Calculated properties

Formula	Space group	System	lab value	Method	Remark	Volume [Å³ per atom]
Tl-1201 (Ba₂CuO₅Tl)	-	+1% biaxial strain in the (001) plane	unstrained Ba2CuO5Tl (P4/mmm): volume 15.71 Å³/atom (diffraction)	MACE-MPA-0 (machine-learned potential)	-	16.3
MnP₄	I4/mmm	started as I4/mmm	MnP4 (P-1): volume 14.61 Å³/atom (diffraction)	PBE	not the ground state	15.3